Simulation summary

- PdRbCsBr5F [No. 44]: rev-vdW-DF2 (remark: doubtful) hole mass (harmonic mean over directions) 1.044 m_e
- Ge2Ga2Te5 [No. 164]: LDA (VWN) density of states within about 0.2 eV of the Fermi level 0.385 states/eV per atom
- ordered Hf0.5Ti0.5O2 [No. 65]: PBEsol+U energy relative to the P4/mmm structure -119.9 meV/atom
- SrGa2PbO6 [R-3], at 3 GPa: PBEsol (remark: doubtful) hole mass (harmonic mean over directions) 2.346 m_e
- ordered Ba0.5Ca0.5F2 [No. 123], +1% (001) biaxial strain: LDA mean electron mass 0.60 m_e
- Mn2CaSrO6 [No. 123]: PBE (remark: not the ground state; doubtful) density of states within about 0.2 eV of the Fermi level 0.147 states/eV per atom, spin polarisation near the Fermi level 82.10 %
- Tc2ThSi2 [No. 139], +1.6% (001) biaxial strain: PBEsol (remark: doubtful) energy relative to the unstrained cell 2.843 meV/atom
- MgCdZnO3 [P3m1]: PBEsol calculated band gap 0.50 eV
- AlBN2 [P3m1], +1.2% uniaxial strain along [0001]: PBE0@PBE calculated band gap 6.02 eV
- MnPS3 [No. 12]: TASK largest spin moment on one atom 4.418 μB; vs lab value: ordered moment = 4.43 μB (for Mn, by neutron diffraction)
- In2AlScO6 [No. 146], +2.4% (10-10) biaxial strain: PBEsol mean electron mass 0.31 m_e
- CoNiGeSi [Pmn21]: LDA density 7.574 g/cm³, mean distance to the nearest neighbour 2.263 Å, lattice constant a 3.198 Å, lattice constant b 5.209 Å, lattice constant c 5.747 Å, mean distance from the Co site to its 10 nearest neighbours 2.481 Å